First-principles data

fluorite-type In₂Au, neutral vacant Au site, supercell size: 24 atoms, chemical potential limit: In-rich | DFT (PBEsol) | defect formation enthalpy ΔHf 0.53 eV
Al₄CuTi (I-4m2) | LAK | DOS within ~0.4 eV of EF 0.390 states/eV per atom
Sn₂SSe₃ (P3m1), neutral vacant Se site (site 2 of 3), 24 atoms per supercell, pure elements as reference | PET-OMat-S+D3(BJ) (machine-learned potential) | defect formation enthalpy ΔHf 1.41 eV
Cd (Fm-3m) | vdW-DF-C09 | theoretical electronic band gap 0.00 eV; vs measured: Cd (P63/mmc): band gap = 0 eV (a metal, no gap)
GeSi5N8 (Pm), neutral N vacancy (site 2 of 8), 28-atom cell | DFT (PBE) | largest atomic spin magnetic moment 0.210 μ_B
Sc₃YB₈ (P6/mmm), neutral vacant B site (site 2 of 2), 24 atoms per supercell | rSCAN | DOS within ~0.4 eV of EF 0.311 states/eV per atom
B2 CoFe (Pm-3m), neutral Co-on-Fe antisite, 32-atom cell | DFT (PBE) | avg. 1NN radial relaxation around the defect (+ outward, − inward) 0.018 angstrom | max. displacement of host atoms 0.030 angstrom
hcp palladium | revPBE | volume 15.7 Å³/atom; vs measured: Pd (Fm-3m): volume = 14.71 Å³/atom (diffraction)